Computed values

r2SCAN0 run on KZn4(BO3)3 [P2/c, #13] finished: volume = 12.6 Å³/atom [lab value: volume = 12.70 Å³/atom (diffraction)]
HSE06+D3 run on tetragonal zirconium(IV) oxide finished: volume = 10.9 Å³/atom [lab value: volume = 11.13 Å³/atom (diffraction)]
DFT-PBEsol run on BaIn2O4 [P21/c, #14] finished: volume = 14.7 Å³/atom [lab value: volume = 14.68 Å³/atom (diffraction)]
r2SCANh run on ZnCo2O4 (zinc cobaltite) [Fd-3m, #227] finished: calculated least direct gap = 3.20 eV [lab value: ZnCo2O4 (Fd-3m): optical gap = 2.26 eV (film, optical transmission)]
revTPSS run on Rb2CuCl4 (rubidium tetrachlorocuprate(II)) [Cmce, #64] finished: elastic constant C33 = 24.5 GPa, elastic constant C44 = 12.7 GPa, elastic constant C66 = 5.2 GPa
DFT-PBE run on scacchite (MnCl2) [R-3m] finished: volume = 26.4 Å³/atom
AM05 run on Ni3Sn4 [C2/m] finished: lattice constant a = 12.079 Å, lattice constant b = 4.036 Å, lattice constant c = 5.184 Å, cell angle β = 105.49 degrees [lab value: a = 12.214, b = 4.06, c = 5.219 Å (diffraction, on the paper's own axes)]
DFT-PBE run on wittichenite (BiCu3S3) finished: lattice constant a = 6.898 Å, lattice constant b = 7.720 Å, lattice constant c = 10.398 Å [lab value: a = 6.716, b = 7.723, c = 10.395 Å (diffraction, on the paper's own axes)]
DFT (r2SCAN) run on Sr(N3)2 (strontium diazide) [Fddd, #70] finished: cohesive energy = 4.59 eV per atom
HSE06+D3 run on La4FeSb2S10 [Pbcm] (remark: in its own antiferromagnetic order) finished: magnetic moment = 0.00 μB/atom
LAK run on 1T-titanium disulphide finished: volume = 20.7 Å³/atom [lab value: volume = 19.14 Å³/atom (diffraction)]
HSE06 with spin-orbit coupling run on Ag2Nb(S2)(P2S6) [Pnma, #62], geometry optimized with r2SCAN finished: calculated least direct gap = 2.70 eV
hybrid DFT (HSE06) run on YAu3 [Pmmn, #59] finished: formation energy = -0.72 eV/atom
vdW-DF-cx run on BaMn2As2 (barium manganese arsenide) [I4/mmm, #139] finished: formation energy = -0.69 eV/atom
DFT (LDA) run on Na2Ti2Sb2O [I4/mmm, #139] finished: spin moment of Ti = 0.00 μB
DFT (r2SCAN) run on A15 Nb3Al [Pm-3n] finished: magnetic moment = 0.00 μB/atom
revTPSS run on eulytine-type bismuth orthogermanate finished: elastic constant C33 = 112 GPa, elastic constant C44 = 41.0 GPa, elastic constant C66 = 41.0 GPa [lab value: C44 = 43.6 GPa (single crystal, 298 K)]
DFT (r2SCAN) run on Ag2MoO4 (silver orthomolybdate) [Fd-3m, #227] finished: lattice constant a = 9.298 Å [lab value: a = 9.26 Å (spinel)]
BLYP run on CuMnO2 [C2/m, #12] finished: isotropic shear modulus = 39.0 GPa, isotropic Young's modulus = 101 GPa, isotropic Poisson's ratio = 0.299, elastic constant C11 = 66.7 GPa, elastic constant C12 = 41.1 GPa, elastic constant C13 = 45.2 GPa
BLYP run on LiN3 (lithium azide) [C2/m, #12] finished: lattice constant a = 5.803 Å, lattice constant b = 3.393 Å, lattice constant c = 5.140 Å, cell angle β = 110.53 degrees [lab value: a = 5.627, b = 3.319, c = 4.979 Å (on the paper's own axes)]
OFR2 run on γ-Ge3N4 [Fd-3m] finished: lattice constant a = 8.239 Å [lab value: a = 8.213 Å (γ, spinel)]
HSE06+D3 run on Cs4Ge(P2Se6)2 [Pca21] finished: lattice constant a = 14.113 Å, lattice constant b = 7.472 Å, lattice constant c = 24.218 Å [lab value: a = 14.327, b = 7.62, c = 24.63 Å (293 K, diffraction, on the paper's own axes)]
r2SCANh run on IrGe [Pnma, #62] finished: lattice constant a = 5.567 Å, lattice constant b = 3.533 Å, lattice constant c = 6.282 Å [lab value: a = 5.605, b = 3.484, c = 6.296 Å (orthorhombic MnP-type, Pnma setting, single crystal X-ray diffraction, on the paper's own axes)]
vdW-DF2 run on Ag3VO4 [C2/c] finished: formation energy = -1.42 eV/atom